Simulation summary

With DFT-PBEsol, we obtain for tetragonal In2AlBN4 in No. 82 (+2% strain along the [110] axis, no transverse cell relaxation) an energy relative to the unstrained structure of 4.449 meV atom⁻¹ and a σ (uniaxial, tension positive) of 6.743 GPa.

Calculations on trigonal SiBiSe3 in No. 162 with DFT (LDA) yield an average volume per atom of 25.8 Å³/atom.

Calculations on Mg3Hg5S6Se2 in P3m1 with DFT-HSE06 (remark: doubtful: it includes the strain energy of another functional's geometry) yield a heat of formation of -0.70 eV/atom.

With DFT-r2SCAN, we obtain for Zn2AlBiO6 in R3 an a-axis lattice constant of 5.187 angstrom, a unit cell dimension c of 13.94 angstrom, a crystal density of 7.096 g/cm^3 and a mean NN distance of 1.960 angstrom.

With WC, we obtain for tetragonal SrAuZnSi2 in No. 119 a density of electronic states g(E) within roughly 0.2 eV on either side of the Fermi level of 0.229 states/eV per atom.

With DFT-HSE06, we obtain for cubic CdIrNiPb in No. 216 a heat of formation of 0.21 eV/atom.

Calculations on tetragonal Sc3Ni2Ga in No. 123 with DFT-PBEsol (remark: without LO-TO splitting) yield a highest phonon wavenumber at q = 0 (without LO–TO splitting) of 274 cm-1.

Calculations on cadmium germanium phosphide chalcopyrite ((001) biaxial strain, ε = -1%) with PET-OMat-S (machine-learned potential) yield an energy relative to the unstrained structure of 1.289 meV atom⁻¹ and a mean biaxial stress (tension positive) of -0.923 GPa.

Calculations on orthorhombic ordered Ta0.25Nb0.75VAl in No. 25 (+1% equibiaxial strain in (001), other strain components zero) with DFT-r2SCAN yield a mean NN distance of 2.670 angstrom, a d_min(Al–first shell) of 2.569 angstrom and a maximum distance from Al to its first-shell neighbors of 3.049 angstrom.

Calculations on hexagonal NbAu2 in No. 191 with DFT-r2SCAN (remark: without LO-TO splitting) yield a highest phonon wavenumber at q = 0 (without LO–TO splitting) of 171 cm-1.

Calculations on orthorhombic Ba4P2S in No. 64 with r2SCAN+D3(BJ)-ATM yield a heat of formation of -1.43 eV/atom.

With SCAN+rVV10, we obtain for rhombohedral bismuth telluride (+3% [11-20] uniaxial strain) an average volume per atom of 34.5 Å³/atom. In the lab, unstrained Bi2Te3 (R-3m) shows a volume of 33.95 Å³/atom (diffraction).

With DFT-PBEsol, we obtain for MgAgInAl in Cm a Poisson's ratio from the Hill-averaged bulk and shear moduli of 0.317, an isotropic aggregate V_P of 4.134 km/s, a v_t (polycrystal) of 2.142 km/s and an elastic-constant Debye temperature T_D of 260.1 K.

Calculations on monoclinic SnPbCd2SeTe3 in No. 6 with r2SCAN+rVV10 yield an average volume per atom of 33.6 Å³/atom.

Calculations on tetragonal RbN3 (rubidium azide) in No. 140 (keeping the CsN3 lattice) with HSE06+BSE yield a binding energy E_bind of the lowest momentum-direct exciton of 3.193 eV and an energy of the first bright exciton of 4.258 eV.

With DFT (LDA), we obtain for orthorhombic ZrTiN in No. 65 (remark: doubtful: it includes the strain energy of another functional's geometry) a mixing energy relative to Zr2N and Ti2N in the Pnnm structure of 29.88 meV atom⁻¹.